WBa2O3F4 (Cc, monoclinic), point defect Se_O (site 3 of 3), 1 in 12 by r²SCAN → substitution energy 5.06 eV
Al5Mo (R-3c, rhombohedral), point defect Mg_Mo, 1 in 8 by MACE-MPA-0 (machine-learned potential) → substitution energy 2.27 eV
D1a Ni4W by GGA-PBEsol → average DOS within approximately ±0.2 eV of the Fermi level 0.928 states/eV per atom
MgY4Ag5 (P4/mmm), neutral Ag vacancy (site 1 of 3), 40-atom cell, from the pure elements by PET-MAD-S 1.6 (machine-learned potential) → formation energy 1.36 eV
Pd2W (I4/mmm, tetragonal) by PET-MAD-S 1.6 (machine-learned potential) → B0 200 GPa
Lu2CaPo4 (P2/m, monoclinic), point defect V_Po⁰ (5-fold site), 28-atom cell by r²SCAN → mean outward relaxation of the nearest neighbours around the defect -0.117 Å, maximum atomic displacement in the host lattice 0.146 Å
PtHfSi (010) (P21/m, monoclinic), 5.8 Å film by rev-vdW-DF2 → average DOS within approximately ±0.2 eV of the Fermi level 0.572 states/eV per atom
CuCs2BrCl6 (100) (I4/mmm, tetragonal), 3.7 Å film by HSE06 → calculated minimum direct energy gap 1.362 eV
NaCl-type CeSb (001), 15.7 Å film by r²SCAN → average DOS within approximately ±0.2 eV of the Fermi level 1.003 states/eV per atom, maximum local spin moment 0.997 μ_B
CuMg5 (10-10) (P-62m, hexagonal), 4.6 Å film by SevenNet-0 (machine-learned potential) → surface energy per unit area 0.69 J/m2
Y2AuZn (Fm-3m), (110) surface, 7.5 Å film by GGA-PBEsol → surface energy per unit area 1.13 J/m2
HfPdCu (P4/nmm), neutral H interstitial, 24-atom cell, from the pure elements by r2SCAN+D3(BJ)-ATM (remark: doubtful: it includes the strain energy of another functional's geometry) → formation energy 0.25 eV
InSeO3F (100) (P-1, triclinic), 8.2 Å film by r²SCAN → IP 7.94 eV
GaNiCoTi (110) (F-43m, cubic), 4.1 Å film by r²SCAN → average DOS within approximately ±0.2 eV of the Fermi level 0.594 states/eV per atom, spin polarization near the Fermi level -10.42 %, maximum local spin moment 0.874 μ_B
AlHf4C2Se (11-20) (P-6m2, hexagonal), 5.0 Å film by GGA-PBEsol → average DOS within approximately ±0.2 eV of the Fermi level 0.640 states/eV per atom
CuMgCa (P4/nmm, tetragonal) by r²SCAN → calculated bandgap 0.00 eV
Mn2MgF6 (0001) (R-3, rhombohedral), 20.3 Å film by TM (remark: doubtful: the cell's symmetry or starting geometry may have kept it from a lower structure) → IP 6.35 eV
CoMn4Te6 (R-3, rhombohedral) by PET-OMat-S (machine-learned potential) → V/N 23.0 Å^3/atom
AgBrCl (Cm, monoclinic), two-dimensional crystal, 4 layers by rVV10 → energy of cleavage 0.35 J/m2
NiAg2Cu5 (Pmmm), Pt substituting for Cu (next to 2 Ag and 10 Cu), 1 in 20 by LDA → average DOS within approximately ±0.4 eV of the Fermi level 0.444 states/eV per atom
GaInSc6 (P4/mmm, tetragonal) by LDA (remark: doubtful: the average over energy may be far from the value at the Fermi level itself, and can even change the other way) → average DOS within approximately ±0.4 eV of the Fermi level 1.398 states/eV per atom
La2BiS (R-3m), (10-10) surface, 7.6 Å film by SOGGA → electron work function 2.89 eV
InNi8Sc3 (P3m1, trigonal), point defect V_Sc⁰ (next to 12 Ni and 4 Sc), 36-atom cell by HSEsol → average DOS within approximately ±0.4 eV of the Fermi level 0.478 states/eV per atom
In3Se2S2 (R3m, rhombohedral), point defect In_i⁰, 28-atom cell by HSE12s → average DOS within approximately ±0.4 eV of the Fermi level 0.135 states/eV per atom
PdRu4Si5 (110) (P4/mmm, tetragonal), 4.1 Å film by HSE06 → calculated bandgap 0.00 eV
SnZn2Cu4GeSeS3Te4 (Cm, monoclinic) by optPBE-vdW (remark: doubtful: it includes the strain energy of another functional's geometry) → E_mix (ref. Cu4Zn2Sn2SeS3Te4 and Cu4Zn2Ge2SeS3Te4, both Cm) 4.823 meV/atom
Pt4Y2Ge3Si (P-4m2, tetragonal), point defect Ge_i⁰, 30-atom cell by HSE06 → average DOS within approximately ±0.4 eV of the Fermi level 0.282 states/eV per atom
InS (R-3m) by rev-vdW-DF2 → V/N 26.8 Å^3/atom; vs experiment: InS (Pnnm): volume 23.29 Å³/atom (diffraction)
RaAg2SnS4 (I222), (010) surface, 3.6 Å film by GGA-PBEsol → IP 5.77 eV
Sn3Zr2S5Se5 (Cm, monoclinic), two-dimensional crystal, 2 layers by r2SCAN+D3(BJ) → average nearest-neighbor distance 2.602 Å, thickness between the outermost atoms 9.379 Å, mean interlayer d-spacing 6.124 Å
Zn2HgS3 (R3m, rhombohedral) by SevenNet-0 (machine-learned potential) → V/N 22.3 Å^3/atom
ScAu8Ga2 (C2/m), (001) surface, 6.5 Å film by HISS → electron work function 4.46 eV